[GGA-PBEsol] thiogallate-type CdAl2S4, under biaxial strain of +1% in the (110) plane: lattice constant c = 10.27 Å, density = 3.121 g/cm³, mean distance to the nearest neighbour = 2.305 Å, shortest distance from Al to its first shell of neighbours = 2.268 Å, longest distance from Al to its first shell of neighbours = 2.275 Å, strain normal to the (110) plane = -0.635 % [experimental value: unstrained CdAl2S4 (I-4): a = 5.552, c = 10.103 Å (diffraction); unstrained CdAl2S4 (thiogallate, I-4): density 3.06 g/cm³]
[SevenNet-0 (machine-learned potential)] AgAsO2 (C2/m, #12): lowest optical phonon at the zone centre (negative if imaginary) = 36.41 cm⁻¹
[GGA-PBEsol] GeHf5N8 (I-4, #82): mean electron mass = 0.67 electron masses
[PET-MAD-S 1.6 (machine-learned potential)] trigonal Te (P3221), +2.4% uniaxial strain along [0001] (remark: without LO-TO splitting): top optical phonon = 135 cm⁻¹ [experimental value: unstrained Te (P3221): highest zone-centre phonon 141 cm⁻¹ (Raman at room temperature)]
[SevenNet-0 (machine-learned potential)] Pb2BiTaO6 (P4/mmm, #123), under 6 GPa pressure: volume = 14.9 Å³ per atom
[WC] NbSe2, 2D sheet, in-plane strain: -0.75%, biaxial: density of states within about 0.2 eV of the Fermi level = 0.860 states/eV per atom
[rVV10] B2NP (Amm2, #38), under 2 GPa pressure: calculated band gap = 0.98 eV
[GGA-PBEsol] InLi3O2 (Cmce, #64): volume = 12.9 Å³ per atom
[r²SCAN] LiFeP (P4/nmm, #129), uniaxial ε_[001] = +3%, ε⊥ = 0 (remark: without LO-TO splitting): top optical phonon = 414 cm⁻¹
[GGA-PBE] Ca2NiGe3 (Pnnm, #58): energy of formation = -0.50 eV per atom
[r2SCAN+rVV10] Ge2C3 (R3m, #160): energy of formation = 0.79 eV per atom
[HSEsol] WSSe, sheet: calculated smallest direct gap = 2.385 eV
[GGA-PBE] Cd2SeTe (R3m) (remark: without LO-TO splitting): top optical phonon = 164 cm⁻¹
[GW (G0W0@PBE)] cubic perovskite PbSnO3: calculated band gap = 2.17 eV [experimental value: PbSnO3 (Fd-3m): band gap 2.8 eV (powder, UV-vis diffuse reflectance)]
[HSE06@PBE] ordered Hg0.5Zn0.5S (P3m1, #156), +1.6% [0001] uniaxial strain: calculated smallest direct gap = 1.220 eV
[HSEsol] VSbO5 (Amm2, #38): calculated band gap = 1.53 eV
[r2SCAN+rVV10] BaAg2SnSe4 (I222, #23), -1.5% [001] uniaxial strain: calculated smallest direct gap = 0.665 eV
[r²SCAN] Zr2Mo2C3Si (P63mc), -3% uniaxial strain along [0001]: density of states within about 0.4 eV of the Fermi level = 0.345 states/eV per atom, energy relative to the unstrained cell = 10.33 meV/atom, uniaxial stress, positive in tension = -8.473 GPa
[HSE06@PBE] CaMgAsI (Pmm2): calculated smallest direct gap = 2.109 eV
[GGA-PBEsol] CoNiAl2 (P4/mmm, #123), under 1.5 GPa pressure: lattice constant a = 2.815 Å, lattice constant c = 5.757 Å, density = 6.245 g/cm³, mean distance to the nearest neighbour = 2.450 Å, shortest distance from Ni to its first shell of neighbours = 2.469 Å, longest distance from Ni to its first shell of neighbours = 2.469 Å
[GGA-PBE] Ga2TeS (R-3m): energy of formation = -0.25 eV per atom
[LDA] MoSeS (P-3m1), +0.8% biaxial strain in the (0001) plane: mean electron mass = 0.58 electron masses
[AM05] WP (P63/mmc), at 10 GPa: volume = 13.6 Å³ per atom [experimental value: WP (Pnma) at ambient pressure: volume 14.39 Å³/atom (diffraction)]
[GGA-PBEsol] Hf2GeSiO8 (Cmm2): volume = 10.5 Å³ per atom